Compound; Space group; System; Method; Remark; Result; observed
WSi2; C222; -; DFT-r2SCAN; -; "density ρ 9.92 g/cm³; ΔE vs. competing phases 23 meV per atom; atomization energy per atom 6.06 eV/atom; N(E_F) 0.04 per eV per atom"; WSi2 (I4/mmm): density 9.86 g/cm³
Ta2O3Cl3; P4/mmm; -; DFT-HSE06; -; calculated band-gap energy 1.77 eV; -
BaCa2Bi3; P63/mcm; -; rev-vdW-DF2; -; net spin moment 0.00 μ_B/atom; -
alpha-Zr; -; -; r2SCAN+D4; -; formation energy from the elements 0.01 eV/atom; -
MgV2N3; P63/mmc; -; DFT-r2SCAN; -; compression modulus 271 GPa; -
Mo5Si3C; P63/mcm; -; DFT-r2SCAN; -; formation energy from the elements -0.32 eV/atom; -
Cu8Si29Se11; Pmm2; gap: HSE06, wavelength: 365, period: 100, width: 30, height: 150; Meep, on r2SCAN; -; "WGP ER (λ = 365 nm) 31.6 dB; wire-grid polarizer transmittance at 365 nm 58 %"; -
Cs3BiTe3 (011) surface; Pnma; -; r2SCAN+rVV10; -; surface energy σ 0.21 J/m²; -
Ag3AlTe3; P21; -; r2SCAN+rVV10; -; net spin moment 0.00 μ_B/atom; -
Li2NiGeO4; P2/c; -; DFT-r2SCAN; -; formation energy from the elements -1.89 eV/atom; -
NaCl-type ScSb; -; -; DFT-r2SCAN; -; average volume per atom 25.4 A^3/atom; volume 24.87 Å³/atom (diffraction)
GaTaO4; Cmmm; no spin; DFT-r2SCAN; -; average volume per atom 10.9 A^3/atom; -
InGa2Ta3N8; P4332; no spin; r2SCANh; -; average volume per atom 11.8 A^3/atom; -
Sc4InSe6; Cmcm; -; DFT-r2SCAN; -; net spin moment 0.00 μ_B/atom; -
PtSbAs (110) surface; P213; -; r2SCAN+rVV10; -; surface energy σ 1.52 J/m²; -
InAlS3; P61; -; r2SCAN, for one domain at 0 K; -; absolute c-axis piezoelectric strain coefficient d_33 2.9 pC/N; -
Hf4C3; Cmmm; -; DFT-r2SCAN; -; formation energy from the elements -0.96 eV/atom; -
OF2; Aea2; -; DFT-r2SCAN; -; net spin moment 0.00 μ_B/atom; -
Fe5Ti2WO12; P1; -; r2SCAN+U; -; compression modulus 172 GPa; -
ScHf2Ta4Nb8; I4/m; -; DFT-r2SCAN; -; formation energy from the elements 0.06 eV/atom; -
Lu2AsTe; R-3m; start: PBEsol; G0W0@PBEsol; -; "electron lifetime at 2 eV (G0W0 on PBEsol) 6.7 fs; PBEsol+G₀W₀ inelastic mean free path (IMFP) of 2 eV electrons 3.1 nm; quasihole lifetime at 2 eV from one-shot GW on top of PBEsol 17.8 fs; hot-hole inelastic scattering length at 2 eV by G0W0 starting from PBEsol 9.3 nm; PBEsol+G₀W₀ inelastic mean free path (IMFP) of 5 eV electrons 0.9 nm"; -
Sn3S4; C2/m; -; DFT-HSE06; -; calculated min. direct gap 0.74 eV; -
CoTiSe; R3m; -; DFT-r2SCAN; -; "shear modulus G 25 GPa; elastic modulus (E) 70 GPa"; -
TiNbCd2; P4mm; -; DFT-r2SCAN; the magnetic order is undecided; "largest atomic magnetic moment 0.66 Bohr magnetons; magnetization 0.11 T; abs((N_↑ − N_↓)/(N_↑ + N_↓)) at E_F 35 %; energy gain of the FM state over the most stable alternative spin configuration 0.0 meV per magnetic atom"; -
CuTe5; P-3m1; -; rev-vdW-DF2; -; net spin moment 0.00 μ_B/atom; -
Al5RhTe3O18 (110) surface; Cmm2; -; DFT-r2SCAN; may be polar; surface energy σ 1.69 J/m²; -
ZnHf2Zr3Ta2O16; P1; temperature: 300; DFT-r2SCAN; -; lattice thermal conductivity along the c axis at 300 K (BTE, r2SCAN) 4.19 W m-1 K-1; -
LiBO2; Pbcm; gap: HSE06, wavelength: 589, thickness: 500; DFT-r2SCAN; -; calculated Kane parameter E_p for the transition across the lowest direct bandgap 1.37 eV; -
CdZn(CN2)2; P-4m2; -; r2SCAN+rVV10; -; "density ρ 3.72 g/cm³; ΔE vs. competing phases 65 meV per atom; atomization energy per atom 4.75 eV/atom"; -
Ir3Sn2Bi (10-11) surface; P-62m; -; DFT-r2SCAN; -; surface energy σ 1.24 J/m²; -
Ge5Si7As2; P3m1; temperature: 300; Boltzmann equation in PET-MAD, on a structure that the potential relaxed and DFT didn't; -; "mean lattice thermal conductivity κ_L at 300 K (BTE, machine learning potential) 46.57 W m-1 K-1; lattice thermal conductivity (LTC) along the highest-LTC direction, MLFF-based BTE, 300 K 67.09 W m-1 K-1; lattice thermal conductivity along the least conductive direction at 300 K (BTE, machine-learned potential) 5.52 W m-1 K-1; highest-to-lowest directional ratio of lattice thermal conductivity κ_l at 300 K obtained by solving the BTE with a machine learning potential (MLP) 12.15; average isotopically pure lattice thermal conductivity at 300 K (BTE, machine-learning potential) 54.81 W m-1 K-1; MLIP-BTE average phonon linewidth normalized by frequency at 300 K 0.27 %"; -
RbInTe2; I4/mcm; -; DFT-HSE06; -; formation energy from the elements -0.84 eV/atom; -